* chalcopyrite MgSnSb2, (110) slab, thickness t = 4.6 Å: r2SCAN meta-GGA CBM depth below vacuum 4.23 eV
* Sn4Bi2P [R-3m], neutral Sn vacancy (3-fold site), 28-atom simulation cell: r2SCAN meta-GGA electronic DOS in a window of about ±0.4 eV centered on the Fermi energy 0.458 states/eV per atom
* YBiV2O8 [I-4m2]: M06-2X calculated max. energy gap near EF 7.328 eV, calculated HOMO-LUMO energy gap ΔEHL 7.328 eV [lab value: Bi0.5Y0.5VO4 (alloy, I41/amd): band gap 2.7 eV (diffuse reflectance onset)]
* In5AlP6 [Pmm2], neutral Al on the P site (site 3 of 4), 24-atom supercell, referenced to the pure elements: r²SCAN+D4 (remark: doubtful: it includes the strain energy of another functional's geometry) E_f 3.00 eV
* TiTa6W [Pm-3]: HSEsol electronic DOS in a window of about ±0.4 eV centered on the Fermi energy 0.646 states/eV per atom
* Mn3B2 [P4/mbm], neutral Mn vacancy (4-fold site), 40-atom simulation cell: DFT (PBEsol) electronic DOS in a window of about ±0.4 eV centered on the Fermi energy 0.905 states/eV per atom, spin polarization near EF 30.63 %, cell spin magnetic moment 27.13 μ_B, maximum spin magnetic moment on a single atom 1.293 μ_B
* SnSi2GeSe8 [C2]: HSE06 hybrid DFT B0 18 GPa
* HfZrCo2Ni2In2 [P-4m2]: BEEF-vdW electronic DOS in a window of about ±0.4 eV centered on the Fermi energy 0.765 states/eV per atom, spin polarization near EF -13.36 %, maximum spin magnetic moment on a single atom 0.874 μ_B
* Cd4ZnTe5 [Cm], (010) slab, thickness t = 4.5 Å: rev-vdW-DF2 E_vac − E_VBM 5.45 eV
* Mo4Co3 [Cmmm], neutral interstitial C, 28-atom simulation cell: DFT (PBEsol) electronic DOS in a window of about ±0.4 eV centered on the Fermi energy 0.962 states/eV per atom
* K2AgAuS2 [Amm2]: MACE-MPA-0 (machine-learned potential) cell volume per atom 26.5 Å³ per atom
* Rb2NaTiF6 [Fm-3m], Cl-for-F substitution, 1 out of 24: SevenNet-l3i5 (machine-learned potential) substitutional energy 2.41 eV
* Mg2Y3Sc [P4/mmm], (101) slab, thickness t = 10.4 Å: r2SCAN meta-GGA calculated bandgap 0.00 eV
* Hf2ZrCoCu2Al3 [Amm2]: DFT (PBEsol) (remark: without LO-TO splitting) ω_max(Γ) 376 cm-1
* HfPdAs [P-62m], (10-10) slab, thickness t = 5.7 Å: r²SCAN+SOC electronic DOS in a window of about ±0.2 eV centered on the Fermi energy 0.738 states/eV per atom
* Pt2NiCu9 [P-3m1], (0001) slab, thickness t = 12.5 Å: r2SCAN meta-GGA electronic DOS in a window of about ±0.2 eV centered on the Fermi energy 0.417 states/eV per atom